DFT results

LiSrP (No. 194); HSE06; V/N: 22.1 Å3/atom
θ-Al2Cu (I4/mcm); PBEsol; V/N: 14.5 Å3/atom; vs experiment: volume = 14.96 Å³/atom (diffraction)
AuAg₄In (No. 6); N12; V/N: 17.9 Å3/atom
D019 WCo₃, -3% (0001) biaxial strain; HSE06 (remark: doubtful); V/N: 11.0 Å3/atom; vs experiment: unstrained WCo3 (P63/mmc): volume = 11.69 Å³/atom (diffraction)
AlBN₂ (No. 8), at a pressure of 4.5 GPa; LDA; V/N: 8.6 Å3/atom
Ca₂Rh₂Hg (No. 71); PET-OMAD-S (machine-learned potential); V/N: 21.0 Å3/atom
CsBrI₂ (No. 166); r²SCAN; V/N: 46.2 Å3/atom
Y₂AsN (No. 123), at a pressure of 10 GPa; MACE-MPA-0 (machine-learned potential); V/N: 18.5 Å3/atom